Simulation summary

crystal, symmetry, system, theory, result, observed
Ga2SiTe, "I-42d, #122", +2% uniaxial strain along [001], HSE06, calculated lowest direct band-gap energy E_dir 1.628 eV, -
BeZnSe2, I-42d, on the lattice of BeCdSe2, HSE06, calculated lowest direct band-gap energy E_dir 2.888 eV, -
Al4As4GaSb, "Imm2, #44", at 6 GPa, GGA-PBEsol, calculated lowest direct band-gap energy E_dir 0.608 eV, -
sinoite (disilicon dinitride oxide), -, -0.8% biaxial strain in the (100) plane, DD-r2SCANH, calculated lowest direct band-gap energy E_dir 8.239 eV, -
zinc tin trioxide, "R3c, #161", on the lattice of CdSnO3, PBE0-1/3, calculated lowest direct band-gap energy E_dir 3.863 eV, unstrained ZnSnO3 (R3c): band gap = 3.4 eV
YHAt2, P63/mmc, -, rVV10, calculated lowest direct band-gap energy E_dir 2.579 eV, -
AlGa2InSb4, "Amm2, #38", -, B3LYP, calculated lowest direct band-gap energy E_dir 1.034 eV, -
BeCdHgSe3, "Imm2, #44", -, rSCAN, calculated lowest direct band-gap energy E_dir 0.829 eV, -
wurtsalt N2ZnZr, "P3m1, #156", -, HSE06, calculated lowest direct band-gap energy E_dir 3.853 eV, -
H4S3SeSr2, "Cm, #8", "-3% uniaxial strain along [001], other dimensions held", HSE06+D3(BJ), calculated lowest direct band-gap energy E_dir 4.370 eV; E(ε) − E(0) 2.351 meV/atom; axial stress under uniaxial loading (tensile positive) -1.185 GPa, -
lead diselenide, "Pnnm, #58", -, HSE06, calculated lowest direct band-gap energy E_dir 1.038 eV, -
BiCuLi2, "F-43m, #216", -, TASK, calculated lowest direct band-gap energy E_dir 0.298 eV, -
CdMg2O5Zn2, "I-4m2, #119", -, HSE06, calculated lowest direct band-gap energy E_dir 2.751 eV; hole conductivity effective mass (directional harmonic mean) 0.996 m_e; shear modulus (VRH average) 40.73 GPa; Young's modulus (Voigt–Reuss–Hill average) 110.5 GPa; elastic constant C11 205.6 GPa; elastic constant C12 65.15 GPa, -
Cu3LiS4Ti, "P-43m, #215", -, HSE06, calculated lowest direct band-gap energy E_dir 3.051 eV, -
SrAl2Te4, I422, -, BEEF-vdW, calculated lowest direct band-gap energy E_dir 1.626 eV, -
rhombohedral barium metatitanate, "R3m, #160", at 10 GPa, HSE06, calculated lowest direct band-gap energy E_dir 3.385 eV, "BaTiO3 (tetragonal, P4mm) at ambient pressure: smallest direct gap = 3.13 eV (single crystal, 298 K, from k^2 extrapolation, optical absorption edge)"
LiAlS2, P-3m1, -, HSE06, calculated lowest direct band-gap energy E_dir 4.416 eV; hole conductivity effective mass (directional harmonic mean) 0.620 m_e, -
Br6Pb2Sn, "R-3m, #166", at 2 GPa, HSE06, calculated lowest direct band-gap energy E_dir 2.813 eV, -
Mg3STe3Zn, "R3m, #160", -, HSE06, calculated lowest direct band-gap energy E_dir 2.469 eV, -
Mg2SSe4TeZn4, "Cm, #8", -, mBJ, calculated lowest direct band-gap energy E_dir 2.234 eV, -
HgMgSe2, "I-42d, #122", -, SCAN0, calculated lowest direct band-gap energy E_dir 2.423 eV, -
Cl2Se2Ti, "P-1, #2", on the lattice of ZrSe2Cl2, HISS+SOC, calculated lowest direct band-gap energy E_dir 2.270 eV, -
Y3CuSnS7, P63, "+3% biaxial strain in the (0001) plane, other dimensions held", HSE12s, calculated lowest direct band-gap energy E_dir 2.748 eV, -
CdHg2Te4Zn, "P-4m2, #115", -1% biaxial strain in the (110) plane, evGW0@r2SCAN, calculated lowest direct band-gap energy E_dir 0.757 eV, -
AlGa2In2N5, "R3m, #160", -, PBE0, calculated lowest direct band-gap energy E_dir 2.261 eV, -
periclase (magnesium monoxide), -, +3% shear strain between [001] and [110], HSE06, calculated lowest direct band-gap energy E_dir 6.421 eV, "unstrained MgO (Fm-3m): band gap = 7.7 eV (direct, optical)"
Gd2S3-type Sc2O3, Pnma, -, r2SCAN+D3(BJ)-ATM, calculated lowest direct band-gap energy E_dir 2.867 eV, "Sc2O3 (cubic, Ia-3): band gap = 6.0 eV"
MgS4Se2Zn5, "P3m1, #156", -1% biaxial strain in the (0001) plane, HSE06, calculated lowest direct band-gap energy E_dir 2.785 eV, -
Al2GaN3, "P3m1, #156", "-3% uniaxial strain along [0001], other dimensions held", r2SCAN0, calculated lowest direct band-gap energy E_dir 5.742 eV, "Al2GaN3 (alloy, P63mc): band gap = 4.87 eV (film, optical transmittance and reflectance)"
AlGaS2Se, "Cm, #8", "+2.4% uniaxial strain along [010], other dimensions held", DD-PBE0, calculated lowest direct band-gap energy E_dir 3.170 eV, -
Br4CdCl2IrRb, "C2, #5", -, TASK, calculated lowest direct band-gap energy E_dir 2.636 eV, -
AsLi4Na2Sb, "Pmm2, #25", -, GGA-PBEsol, calculated lowest direct band-gap energy E_dir 0.587 eV, -